Q: What does DFT-PBEsol give for Nb2WC2 (space group R3m)?
A: The electrical resistivity at 300 K is 21.4 μΩ-cm.

Q: What does DFT-HSE06 give for Hf5Ga2C3 (space group R-3m, #166) (at p = 12 GPa)?
A: The computed bandgap is 0.00 eV.

Task: estimate the SevenNet-l3i5 (machine-learned potential) result for ZrWCoSi2 (space group I-4m2, #119) ((110) in-plane biaxial strain of -3%).
Answer: lowest q = 0 optical phonon frequency ν_opt (minus sign if imaginary) 89.92 cm-1

Task: estimate the MS-B86bl result for CaPbHf2O6 (space group Imm2, #44).
Answer: volume 13.5 Å^3/atom

Task: estimate the DFT-r2SCAN result for HfRh (space group Cmcm, #63).
Answer: formation energy per atom -0.90 eV per atom
In the lab, HfRh (Pm-3m) shows a formation enthalpy of -192 kJ/mol (give or take 0.023).

Task: estimate the PET-OMat-S (machine-learned potential) result for CuAu (space group P6/mmm, #191).
Answer: lowest q = 0 optical phonon frequency ν_opt (minus sign if imaginary) -38.29 cm-1

Task: estimate the r2SCANh result for Ag2MnSnS4 (space group I-42m, #121).
Answer: volume 20.5 Å^3/atom

Q: What does r2SCAN0 give for AgHg2AlTe4 (space group I-42m, #121)?
A: The computed lowest direct band-gap energy E_dir is 1.792 eV.